PBEsol+D3(BJ)-ATM gives Rh₃Ru [Pm3̄m] a transverse speed of sound in a polycrystal of 3.961 km/s and an elastic Debye temperature of 553.3 K. In experiments on Rh0.75Ru0.25 (alloy, Fm-3m), the Debye temperature is 396.9 K (calorimetric, from 1.4 to 4.2 K data, low-temperature specific heat).

DFT-PBE gives Hf₃Sb [P6₃/mmc] a density of states within about 0.2 eV of the Fermi level of 1.200 states/eV per atom.

DFT-PBE gives GeZrO₄ [P2₁/m] an energy of formation of -2.43 eV per atom.

DFT (LDA) gives neutral antisite antimony on the aluminum sublattice in AlInPSb [Pmm2] (32-atom cell, from the pure elements) (remark: doubtful: it includes the strain energy of another functional's geometry) a defect formation energy of 1.54 eV.

MACE-MPA-0+D3(BJ) (machine-learned potential) gives R-diniobium pentoxide(100) [C2/m] (19.5 Å film) a surface energy of 0.93 J/m².

HSE06@PBE gives the (110) surface of chalcopyrite MgSiN2 [I-42d] (4.9 Å film) a computed smallest direct gap of 3.418 eV. When MgSiN2 (Pna21) is measured, the smallest direct gap is 6.35 eV (film, optical transmittance).

DFT-PBE gives niobium diarsenide(100) [C2/m] (16.4 Å film) a surface energy of 1.43 J/m².

DFT-PBE gives Ba₂OS(112̄0) [P3m1] (4.6 Å film) a computed band gap of 2.12 eV.

DFT (LDA) predicts that Al₂GaBN₄ [Pm] has a computed widest gap near the Fermi level of 2.240 eV and a computed gap between filled and empty levels of 2.240 eV.

rSCAN gives CdCs₂Se₂O₆ [R3̄m] (remark: doubtful: it includes the strain energy of another functional's geometry) an energy of formation of -1.38 eV per atom.

PBE+D3(BJ) gives ZrAsBr [P3m1] a computed band gap of 1.33 eV.

DFT-HSE06 predicts that a sheet of GeSb2STe3 (remark: doubtful) has an electron affinity of 4.63 eV.

DFT-PBEsol predicts that a neutral missing silicon atom (site 2 of 3) in TaSi₃C₄ [P3m1] (32-atom cell) has a density of states within about 0.4 eV of the Fermi level of 0.245 states/eV per atom.

DFT-PBE predicts that CsCl-type ruthenium monoaluminide(110) (8.4 Å film) (remark: doubtful: it includes the strain energy of another functional's geometry) has a surface energy of 2.24 J/m².

DFT-PBEsol gives the (001) surface of rock-salt MgS [Fm-3m] (12.9 Å film) an electron affinity of 2.80 eV.

PET-OMAD-S (machine-learned potential) predicts that a neutral S vacancy in MgPb2SSe2 [P-3m1] (24-atom cell, from the pure elements) has a defect formation energy of 2.28 eV.

DFT-PBEsol gives gold incorporated on the cobalt sublattice (site 1 of 2) in NiCo₃Si₈ [Cmmm] (1 in 6) a density of states within about 0.4 eV of the Fermi level of 0.206 states/eV per atom.

PBE+D3(BJ) predicts that a neutral missing phosphorus atom (site 1 of 4) in Ga₃P₂As [P1] (24-atom cell) has a computed gap between filled and empty levels of 0.000 eV.

DFT-PBEsol predicts that rock-salt TbSe [Fm-3m] has a lattice constant a of 5.740 Å, a density of 8.357 g/cm³, a mean distance to the nearest neighbour of 2.870 Å and a shortest distance between two atoms of 2.870 Å. When TbSe (Fm-3m) is measured, a = 5.741 Å (NaCl type).

r2SCAN+D3(BJ) gives arsenic incorporated on the sulfur sublattice (site 1 of 5) in a sheet of Zr₃Hf₂S₁₀ (5% As) a work function of 6.32 eV.

PET-OMat-S (machine-learned potential) gives NbZr₂N₃(101̄0) [P3̄m1] (11.0 Å film) a surface energy of 2.16 J/m².

DFT-PBE gives Pb substituting for Ti (next to 2 C and 4 N) in Ti2CN [Pmmn] (12.5% Pb) a density of states within about 0.4 eV of the Fermi level of 0.359 states/eV per atom.

DFT-PBEsol gives gamma-trigermanium tetranitride [Fd3̄m] a computed widest gap near the Fermi level of 2.121 eV and a computed gap between filled and empty levels of 2.121 eV.

DFT-PBE predicts that WGeSi(001) [C2/m] (12.2 Å film) has a computed band gap of 0.00 eV.

vdW-DF-cx gives VSe2 [P-3m1] (remark: not the ground state) a density of states within about 0.2 eV of the Fermi level of 0.648 states/eV per atom, a mean Fermi velocity of 3.247 10⁵ m/s, a spin polarisation near the Fermi level of -1.08 % and a largest spin moment on one atom of 0.544 μB.

DFT (LDA) gives θ-CuAl₂(101) (3.8 Å film) a work function of 4.64 eV.

DFT-PBE predicts that a two-dimensional crystal of boron nitride [Fmm2] (2 layers) has an electron affinity of 1.63 eV. In experiments on BN (cubic, F-43m), the electron affinity is -0.3 eV.

optB88-vdW predicts that GaInSe₂ [P6₃mc] has a computed smallest direct gap of 0.321 eV.

MACE-MPA-0 (machine-learned potential) gives the (100) surface of Ca4PSbO [I4mm] (11.3 Å film) a surface energy of 0.74 J/m².

PET-OMat-S (machine-learned potential) predicts that NiRuGe₂(100) [P2₁] (4.8 Å film) has a surface energy of 1.32 J/m².

DFT-PBEsol predicts that the (110) surface of Ru2ZnGe [P4/mmm] (8.4 Å film) has a density of states within about 0.2 eV of the Fermi level of 1.224 states/eV per atom.

DFT-PBE gives Ti2NbCN2 [P3m1] a density of states within about 0.4 eV of the Fermi level of 0.398 states/eV per atom.